Calculated properties

According to HSE, TaNbVWTe8 [Cm] (+3% biaxial strain in the (100) plane) has a DOS within ~0.4 eV of EF of 0.274 states/eV per atom, a spin polarization near the Fermi level of -0.17 % and a highest spin moment of any atom of 2.041 μB.
At the GGA-PBEsol level, Pb3Be2S5 [C2/m] shows an electron effective mass of 0.20 m0.
At the SG4 level, NaMg2AlSe4 [I-42m] shows an electron effective mass of 0.20 m0.
According to HSE, Mg₂SbP₃ [Cmc2₁] has an average volume per atom of 24.8 Å³/atom.
At the GGA-PBEsol level, PbSiCSn [Pmm2] shows a DOS within ~0.2 eV of EF of 0.277 states/eV per atom.
At the HSE level, HfPb₂Se₄ [I4/mmm] shows a calculated band gap of 0.87 eV.
According to EV93, AmCl₂ [P2₁/c] has a magnetic moment per atom of 2.33 μ_B/atom.
At the HSE06+D3(BJ) level, C₅H₁₀CdN₄O₄S₂ [P2₁2₁2₁] (at 6 GPa) shows an average volume per atom of 9.1 Å³/atom.
At the GGA-PBEsol level, Zn₄AuPt₃ [P4/mmm] (ε_[100] = +1.5%, uniaxial) shows an average volume per atom of 14.4 Å³/atom.
According to HSE, Sn₂CuNiPd₄ [Pmmm] (under +4.5% shear between [010] and [001]) has a DOS within ~0.2 eV of EF of 0.311 states/eV per atom, an elastic strain energy of 6.449 meV per atom and a shear stress of 3.083 GPa.
At the HSE level, YMg₂SbO₆ [R3] shows a calculated band gap of 5.35 eV.
According to PBEsol+DMFT, TiGaInScO₆ [R3] (lattice parameters set to ScInGaCrO₆ values) has a largest persistent d-electron local moment in the paramagnet of 0.950 μB and a maximum short-time (τ = 0) d-shell moment of 1.321 μB.
According to SevenNet-0 (machine-learned potential), InTlF₆ [R3̄] (lattice parameters set to TlGaF₆ values) has an incompressibility of 32 GPa.
According to HSE, Au2ZnGeSe4 [Pmn21] has an average volume per atom of 25.8 Å³/atom.
According to rSCAN, Sr₂Cs₄Cl₄IBr₃ [Amm2] has an electron effective mass of 0.39 m0.
According to PET-OMAD-S+D3(BJ) (machine-learned potential), C6H4F4Br2P2 [P-1] has an average volume per atom of 15.2 Å³/atom.
At the GGA-PBEsol level, Co₆NiGe [P6̄m2] (+0.75% equibiaxial strain in (0001)) shows an average volume per atom of 10.8 Å³/atom.
At the r²SCAN level, RuTi₆TeSe [P6̄2m] shows a theoretical density of 6.480 g/cc, a mean NN distance of 2.613 angstrom, a lattice parameter a of 7.179 angstrom and a cell parameter along the c axis of 6.831 angstrom.
According to HSE, ZnYb [Pm3̄m] (lattice parameters set to YbPt values) has a DOS within ~0.2 eV of EF of 0.467 states/eV per atom and an average Fermi velocity of 7.024 10⁵ m/s.
In the lab, AsSe (amorphous) shows an optical gap of 2.0 eV (approximate). According to r2SCAN+D3(BJ), AsSe [P2₁/c] has a calculated band gap of 1.35 eV.
According to r²SCAN, Cu₇Ni₃ [C2/m] (+2% equibiaxial strain in (010)) has an average volume per atom of 11.2 Å³/atom.
At the HISS+SOC level, Lu₂Ca₂O₅ [P4/mmm] shows a calculated band gap of 4.00 eV.
At the SCAN+rVV10 level, Sc₄SrCaO₈ [P3̄1m] (remark: doubtful) shows a hole conductivity effective mass (directional harmonic mean) of 2.698 m0.
Experimentally, unstrained Mn4N (Pm-3m) has a volume of 11.57 Å³/atom (diffraction). According to DFT-LDA, Mn4N [Pm-3m] (-1.6% uniaxial strain along [111]) has an average volume per atom of 9.6 Å³/atom.